DFT results

Q: What does r²SCAN give for Ba5Bi6O18 (space group C2/c)?
A: The volume is 17 Å³/atom.

Task: estimate the r2SCAN+rVV10 result for Po3Se4 (space group P2/c).
Answer: volume 30 Å³/atom

Q: What does HSEsol give for B2AsP (space group I-42d)?
A: The volume is 12 Å³/atom.

Task: estimate the r2SCAN+rVV10 result for tetragonal As4SiZn3 (space group No. 121).
Answer: volume 21 Å³/atom

Q: What does r²SCAN give for tetragonal Ge3Ta5 (space group No. 140)?
A: The volume is 16 Å³/atom.

Q: What does HSE06+D3 give for ottemannite S3Sn2 (space group No. 62)?
A: The volume is 22 Å³/atom.
Experiment gives it a volume of 23.34 Å³/atom (diffraction).

Task: estimate the r2SCAN+rVV10 result for tetragonal AlAs (space group No. 136).
Answer: volume 24 Å³/atom
In experiments on AlAs (F-43m), the volume is 22.67 Å³/atom (diffraction).

Q: What does r2SCAN+rVV10 give for MgZnAs2 (space group Pca21)?
A: The volume is 21 Å³/atom.

Q: What does r²SCAN give for Hf4O5N2 (space group I4cm)?
A: The volume is 12 Å³/atom.

Q: What does r2SCAN+rVV10 give for LiBiTe2 (space group Fdd2)?
A: The volume is 30 Å³/atom.

Q: What does HSE06+D3 give for cinnabar CdTe (space group P3121)?
A: The volume is 30 Å³/atom.
When CdTe (F-43m) is measured, the volume is 34.01 Å³/atom (diffraction).

Q: What does r²SCAN give for Mg2Rh2B (space group Cmce)?
A: The volume is 14 Å³/atom.